crystal; symmetry; method; remark; result; measured
Cu₁₂AlAg₃; Immm; PET-OMAD-S (machine-learned potential); -; "Voigt–Reuss–Hill shear modulus 44.31 GPa; VRH-averaged elastic modulus E 120.3 GPa; frequency of the highest optical mode at Γ in the computed cell 287.3 cm^-1; Hill-averaged Poisson ratio 0.358; polycrystalline longitudinal sound velocity 4.664 km/s; speed of sound (shear waves, polycrystal) 2.194 km/s"; -
Mn6FeCo3Ge6; P312; MACE-MPA-0 (machine-learned potential); -; "Voigt–Reuss–Hill shear modulus 66.18 GPa; VRH-averaged elastic modulus E 165.5 GPa; frequency of the highest optical mode at Γ in the computed cell 319.3 cm^-1; energy relative to the composition-weighted average of Mn₃Fe₂Ge₃ and Mn₃Co₂Ge₃ in their P63/mcm forms 1.405 meV per atom; Hill-averaged Poisson ratio 0.251; polycrystalline longitudinal sound velocity 4.984 km/s"; -
Cd8Se3STe4; Pm; MACE-MPA-0 (machine-learned potential); -; "Voigt–Reuss–Hill shear modulus 12.99 GPa; VRH-averaged elastic modulus E 34.91 GPa; frequency of the highest optical mode at Γ in the computed cell 237.9 cm^-1; energy relative to the composition-weighted average of Cd₂SeTe and Cd₂STe in their R3m forms -0.780 meV per atom; Hill-averaged Poisson ratio 0.344; polycrystalline longitudinal sound velocity 3.212 km/s"; -
Zn3Se2Te; Cc; Stillinger-Weber (force field); -; "Voigt–Reuss–Hill shear modulus 33.04 GPa; VRH-averaged elastic modulus E 86.27 GPa; Hill-averaged Poisson ratio 0.305; polycrystalline longitudinal sound velocity 4.679 km/s; speed of sound (shear waves, polycrystal) 2.476 km/s; elastic Debye temperature θ_D 282.8 K"; -
La3As2S; Immm; PET-OMat-S (machine-learned potential); -; "Voigt–Reuss–Hill shear modulus 37.81 GPa; VRH-averaged elastic modulus E 95.91 GPa; Hill-averaged Poisson ratio 0.268; polycrystalline longitudinal sound velocity 4.515 km/s; speed of sound (shear waves, polycrystal) 2.541 km/s; elastic Debye temperature θ_D 276.2 K"; -
WMoSSe₃; Pmc2₁; MACE-MPA-0+D3(BJ) (machine-learned potential); -; "Voigt–Reuss–Hill shear modulus 33.63 GPa; VRH-averaged elastic modulus E 83.77 GPa; Hill-averaged Poisson ratio 0.245"; -
Pt₅PdNi₆; Immm; PET-OMat-S (machine-learned potential); -; "Voigt–Reuss–Hill shear modulus 81.39 GPa; VRH-averaged elastic modulus E 215.7 GPa; Hill-averaged Poisson ratio 0.325; polycrystalline longitudinal sound velocity 4.589 km/s; speed of sound (shear waves, polycrystal) 2.335 km/s; elastic Debye temperature θ_D 328.9 K"; -
Hf₂TiIrO₈; Cmm2; SevenNet-0 (machine-learned potential); -; "Voigt–Reuss–Hill shear modulus 75.23 GPa; VRH-averaged elastic modulus E 201.8 GPa; Hill-averaged Poisson ratio 0.341; polycrystalline longitudinal sound velocity 6.077 km/s; speed of sound (shear waves, polycrystal) 2.986 km/s; elastic Debye temperature θ_D 437.4 K"; -
beta-sodium disulfide; -; SevenNet-0 (machine-learned potential); -; "Voigt–Reuss–Hill shear modulus 10.90 GPa; VRH-averaged elastic modulus E 28.10 GPa; C11 44.26 GPa; C12 21.53 GPa; C13 12.57 GPa; C33 27.16 GPa"; -
Ag₂AuNTe₄; P4̄2₁m; PET-MAD-S 1.6 (machine-learned potential); doubtful: it relaxed to a cell whose proportions differ from the given one's by over 8%; "Voigt–Reuss–Hill shear modulus 10.97 GPa; VRH-averaged elastic modulus E 30.74 GPa; C11 68.23 GPa; C12 49.42 GPa; C13 45.77 GPa; C33 54.48 GPa"; -
LuPO4; P4/nbm; r²SCAN; -; "Voigt–Reuss–Hill shear modulus 94.35 GPa; VRH-averaged elastic modulus E 240.2 GPa; C11 240.2 GPa; C12 140.8 GPa; C13 125.1 GPa; C33 334.4 GPa"; LuPO4 (I41/amd): shear modulus 73.3 GPa (Hill average of elastic constants measured by Brillouin scattering), Young's modulus 192.1 GPa (Hill average of elastic constants measured by Brillouin scattering)
Bi₂InS₄I; C2/m; MACE-MPA-0 (machine-learned potential); -; "Voigt–Reuss–Hill shear modulus 15.94 GPa; VRH-averaged elastic modulus E 39.97 GPa; Hill-averaged Poisson ratio 0.254; polycrystalline longitudinal sound velocity 2.885 km/s; speed of sound (shear waves, polycrystal) 1.658 km/s; elastic Debye temperature θ_D 180.1 K"; -